Simulation summary

Ba2TiNbO6 (P4/mmm), on the lattice of Sr2TiNbO6 by DFT-PBEsol => DOS near E_F (about ±0.2 eV) 0.186 states/eV per atom
Co3Sn2O8 (P21/c) by PBE+U => formation energy per atom -1.55 eV atom⁻¹
lithium indate (LiInO2) (P6_3/mmc) by HSEsol => calculated bandgap 3.24 eV; vs measured: LiInO2 (I41/amd): optical gap = 4.0 eV (from a Tauc plot, at an unstated temperature, by diffuse reflectance, on a powder)
GeSSe, ultrathin sheet by DFT-PBE (remark: doubtful) => electron affinity χ 5.96 eV
GeBi4Te7 (P-3m1), +3% biaxial strain in the (0001) plane by DFT (LDA) => E_strain 12.13 meV/atom, mean in-plane normal stress in the tension-positive convention 1.982 GPa
GaTe, sheet, on the lattice of GaSe by DFT-PBE => IP 4.46 eV
iron distannide (FeSn2) (Fmmm) by DFT-PBEsol => volume 18.1 Å^3/atom; vs measured: FeSn2 (I4/mcm): volume = 18.92 Å³/atom (295 K, diffraction)
Co3Ni4Sn4 (P3m1) by MACE-MPA-0 (machine-learned potential) => C44 28.55 GPa, Poisson's ratio (Hill) 0.386, longitudinal sound velocity v_l (polycrystalline) 4.560 km/s, transverse sound velocity v_t of the polycrystalline aggregate 1.964 km/s, θ_D^el 270.3 K